Simulation summary

monoclinic HgZn2CdSSe3 (Cm); DD-RSH-CAM; calculated E_gap: 1.65 eV
Ni2Ga2Sn (P-3m1), -3% biaxial strain in the (0001) plane; PBEsol+DMFT; calculated E_gap: 0.00 eV
orthorhombic Sc4As3S (Cmmm); rMS-RPBEl; calculated E_gap: 0.00 eV
Au2MnZrSe4 (Fmm2); HISS; calculated E_gap: 1.94 eV
orthorhombic Ba4Li3AgAs4 (Imm2); PBEsol; calculated E_gap: 0.65 eV
TiZrS3Se (Cm); HSE06; calculated E_gap: 0.94 eV
cubic Rh2ZnGe (Fm-3m); rSCAN; calculated E_gap: 0.00 eV
rhombohedral lead metastannate (R-3c); HSE06; calculated E_gap: 2.91 eV; vs experimental value: PbSnO3 (Fd-3m): band gap 2.8 eV (powder, UV-vis diffuse reflectance)
Mg2CdHgSe4 (Pm); DD-RSH-CAM; calculated E_gap: 2.30 eV
trigonal TlGeSbCl6 (P312), in the TlGeSbBr6 lattice; vdW-DF2 (remark: doubtful: it relaxed to a cell whose proportions differ from the given one's by over 8%); calculated E_gap: 2.61 eV
tetragonal NbZr2CN2 (I4mm), in the HfZr2CN2 lattice; HSE06; calculated E_gap: 0.00 eV
triclinic In2Si2S3O3 (P1); HSE06; calculated E_gap: 2.67 eV
Mg2Cd4TeSSe4 (C2/m), -0.75% biaxial strain in the (001) plane; N12; calculated E_gap: 0.00 eV
pyrite palladium diselenide, +2.25% isotropic strain within the (001) plane; r2SCAN; calculated E_gap: 0.00 eV; vs experimental value: PdSe2 (orthorhombic, Pbca): band gap 0.4 eV (polycrystal, thermal gap, p-type)
tetragonal MgZr4Zn (P4/mmm); r2SCAN; calculated E_gap: 0.00 eV
rhombohedral CdZn3Se4 (R3m), +1.2% isotropic strain within the (11-20) plane; HSE06; calculated E_gap: 1.73 eV; vs experimental value: CdZn3Se4 (alloy, F-43m): band gap 2.46 eV (film, 15 K, photoluminescence)